With r²SCAN+rVV10, we obtain for the (210) face of LiSn (Fd-3m) (remark: perhaps lowered by a distortion) a specific surface energy of 0.22 J m-2.
With r2SCAN, we obtain for CsCl-type MgRh an electron–phonon coupling constant times mean square phonon energy of 62 meV² and an ω_log (r2SCAN, with any SOC correction) of 14.7 meV.
With r2SCAN, we obtain for potassium hexachlororuthenate(IV) (C2/m) a ΔE_f of -1.48 eV atom⁻¹.
With G0W0 with spin-orbit coupling, we obtain for La2(CN2)NCl (Cmmm) a calculated E_g of 2.98 eV.
Calculations on Al₂S₅Zn₂ (P2₁) with a model fitted to full electron-phonon transport (PBEsol, on bands fitted to HSE06's) yield a peak thermoelectric power factor for electron doping of 4.1 μW/(cm K²).
With r2SCAN, we obtain for Zn3BeS4 (I-42m) (temperature: 300) a highest principal lattice thermal conductivity (LTC) at 300 K from an r2SCAN phonon BTE calculation of 19.68 W m⁻¹ K⁻¹, a lattice contribution to the thermal conductivity at 300 K (directional average, single isotope per element, r2SCAN + BTE) of 20.09 W m⁻¹ K⁻¹, a four-phonon contribution to the total scattering rate of heat-carrying phonons at 300 K (BTE, r2SCAN) of 9.4 %, a thermal-conductivity-weighted median phonon mean free path at 300 K from r2SCAN BTE calculations of 249.6 nm, an a-axis lattice thermal conductivity at 300 K (r2SCAN, phonon BTE) of 18.49 W m⁻¹ K⁻¹ and a r2SCAN lattice thermal conductivity κ_L in the b direction at 300 K from the phonon Boltzmann equation of 18.49 W m⁻¹ K⁻¹.
Calculations on Co4Ta2O9 (P-3c1) with r²SCAN+U+rVV10 yield a volume of 10.8 Å³ per atom.
With HSE06, we obtain for Mg3Se2S (Cc) (temperature: 300) a highest principal lattice thermal conductivity at 300 K from the Peierls–Boltzmann equation with the HSE06 hybrid functional of 13.54 W m⁻¹ K⁻¹, an average isotopically pure lattice thermal conductivity at 300 K (BTE, HSE06) of 12.88 W m⁻¹ K⁻¹, a 4-phonon scattering normalised by total scattering for heat-transporting modes at 300 K (phonon Boltzmann equation, HSE06 hybrid DFT) of 9.5 %, a cutoff MFP giving half of the total lattice thermal conductivity at 300 K by the BTE with the HSE06 hybrid functional of 134.7 nm, an a-axis lattice thermal conductivity at 300 K (BTE, HSE06) of 13.18 W m⁻¹ K⁻¹ and a lattice thermal conductivity along the b axis at 300 K from the Boltzmann transport equation with HSE06 of 11.07 W m⁻¹ K⁻¹.
With r2SCAN, we obtain for Ca3Cu3Ga8 (Immm) a volume of 17.8 Å³ per atom.
With r2SCAN, we obtain for As₃KPd₅ (Cmcm) an unscreened plasma frequency ω_p from the r²SCAN functional of 2.67 eV, a r2SCAN square-wire resistivity ρ (w = 8 nm, T = 300 K) of 93.8 μΩ cm, a Ziman resistivity ρ_e-ph at T = 77 K (r²SCAN) of 14.96 μΩ cm, a Drude momentum relaxation time at T = 300 K calculated with r²SCAN of 8.7 fs, a phonon-limited (1/ρ)(dρ/dT) at T = 300 K from r2SCAN of 0.350 % per K and a r2SCAN electrical resistivity anisotropy ratio (max/min) of 1.17.
With r2SCAN, we obtain for Fe₅Pd₇ (C2/m) a maximum local magnetic moment of 3.42 Bohr magnetons, a net magnetization of 1.23 T, an absolute value of the spin polarization at E_F of 61 % and a magnetic energy difference ΔE = E_other − E_FM (lowest-energy other order) of 29 meV per magnetic atom.
With r2SCAN, we obtain for GePSc₂ (I4₁/amd) a magnetic moment per atom of 0.00 μ_B/atom.
Calculations on kesterite-type copper zinc tin sulfide (temperature: 300) with Boltzmann equation in PET-MAD, on a structure that the potential relaxed and DFT didn't yield a proportion of lattice thermal conductivity due to interband phonon tunnelling at 300 K (Boltzmann transport, machine-learned interatomic potential) of 2.30 %, a four-phonon scattering rate normalized to the total rate for heat-carrying phonons at 300 K (BTE with MLP force constants) of 19.9 %, a phonon mean-free-path at a normalised accumulated thermal conductivity of 0.5 at 300 K (Peierls–Boltzmann equation, ML interatomic potential) of 155.2 nm, an a-axis lattice thermal conductivity at 300 K (BTE, machine-learned potential) of 6.49 W m⁻¹ K⁻¹, a MLIP-based phonon thermal conductivity in the b direction at 300 K from Boltzmann transport theory of 6.49 W m⁻¹ K⁻¹ and a lattice thermal conductivity along the c axis at 300 K (BTE, MLIP) of 6.84 W m⁻¹ K⁻¹. In experiments on it, the thermal conductivity is 4.72 W/(m K) (300 K) and the thermal conductivity is 5.1 W/(m K) (single crystal, 295 K, 3-omega method).
With HSE06, we obtain for Al₂AsP (P-4m2) a volume of 21.7 Å³ per atom.
Calculations on Sr2GdMoO6 (P21/c) with r²SCAN+U yield a bulk modulus B of 142 GPa.
With r2SCAN, we obtain for CdHg₂S₃ (Cc) a highest principal lattice thermal conductivity (LTC) at 300 K from an r2SCAN phonon BTE calculation of 0.67 W m⁻¹ K⁻¹.
With r2SCAN, we obtain for BeS₂Zn (R3m) a ΔE_f of -1.05 eV atom⁻¹.
With r²SCAN+rVV10, we obtain for the (121) face of BZO (Imma) a specific surface energy of 1.53 J m-2.
Calculations on GaLa₃Te₆ (Cmc2₁) with strained cells' stresses (r²SCAN+rVV10) yield an input longitudinal modulus for the AMSET calculation of 63 GPa.
Calculations on antiperovskite CLa₃Pb with PBEsol, Reuss's bound at 300 K yield a B_R (300 K, PBEsol) of 62.9 GPa.
With r2SCAN, we obtain for roterbärite (BiCuPdSe₃) a mean sound velocity (Debye average) of 1.73 km/s, a longitudinal sound velocity along the fastest direction of 3.40 km/s, a minimum sound velocity over all directions of 1.15 km/s, a polycrystalline specific acoustic impedance ρv_L of 22.9 MRayl and a Cahill–Watson–Pohl κ_L,min at T = 300 K of 0.41 W m⁻¹ K⁻¹.
Calculations on CF₅MnO₃Sr₂ (P2₁/c) with r²SCAN+U yield a crystal density of 3.96 g cm⁻³ and a decomposition energy ΔE_d (compound minus competing phases) of 10 meV per atom.
Calculations on Ag₃As₂CsK₂ (R-3m) with phonons at Γ and the response to a field (r²SCAN+rVV10) yield a DC dielectric constant specified in the AMSET settings of 10.9 and an effective polar-mode energy E_po of 15 meV.
Calculations on K₂O₄Zn₃ (C2/c) with HSE06 yield an a-axis lattice thermal conductivity at 300 K (BTE, HSE06) of 2.01 W m⁻¹ K⁻¹, a lattice thermal conductivity along the b axis at 300 K from the Boltzmann transport equation with HSE06 of 2.11 W m⁻¹ K⁻¹, a c-axis κ_l at T = 300 K obtained by solving the BTE at the HSE06 level of 3.34 W m⁻¹ K⁻¹, a cutoff MFP giving half of the total lattice thermal conductivity at 300 K by the BTE with the HSE06 hybrid functional of 14.3 nm, an average isotopically pure lattice thermal conductivity at 300 K (BTE, HSE06) of 2.50 W m⁻¹ K⁻¹ and a 4-phonon scattering normalised by total scattering for heat-transporting modes at 300 K (phonon Boltzmann equation, HSE06 hybrid DFT) of 9.3 %.
Calculations on the (100) face of ordered inverse spinel zinc orthostannate (P4₁22) with r²SCAN+rVV10 yield a VBM depth below vacuum of 6.39 eV. Experiment gives Zn2SnO4 (Fd-3m) an ionisation energy of 7.94 eV.
With r2SCAN, we obtain for Gd₄Mo₄O₁₁ (Pbam) (remark: the magnetic order is undecided) a magnetic moment per atom of 0.00 μ_B/atom.
Calculations on Nd₂OPb (P4/nmm) with HSE06 yield a crystal density of 8.48 g cm⁻³ and a decomposition energy ΔE_d (compound minus competing phases) of 14 meV per atom.
Calculations on gamma-lithium aluminum oxide with r2SCAN yield a volume of 10.4 Å³ per atom. When it is measured, the volume is 10.43 Å³/atom (345 K, diffraction).
With r2SCAN, we obtain for strontium diazenide (I4/mmm) a volume of 15.4 Å³ per atom.
Calculations on Al₂HfO₅ (Cmcm) with PBE0 yield a calculated E_g of 7.57 eV.
Calculations on lithium aluminum disulfide (I-42d) with r2SCAN yield a volume of 19.8 Å³ per atom.
Calculations on Si2Te (Cmcm) with Boltzmann equation in r²SCAN+rVV10 (remark: without scattering by electrons) yield a κ_L anisotropy (max/min) at 300 K from the r²SCAN phonon BTE of 19.48, a r2SCAN BTE phonon thermal conductivity κ_ph in the direction of poorest heat conduction at 300 K of 1.29 W m⁻¹ K⁻¹, a directionally averaged lattice thermal conductivity κ_L at 300 K from the r2SCAN phonon BTE of 14.57 W m⁻¹ K⁻¹ and a direction-averaged lattice thermal conductivity κ_L for 20 nm grains at 300 K from dispersion-corrected r2SCAN of 5 W m⁻¹ K⁻¹.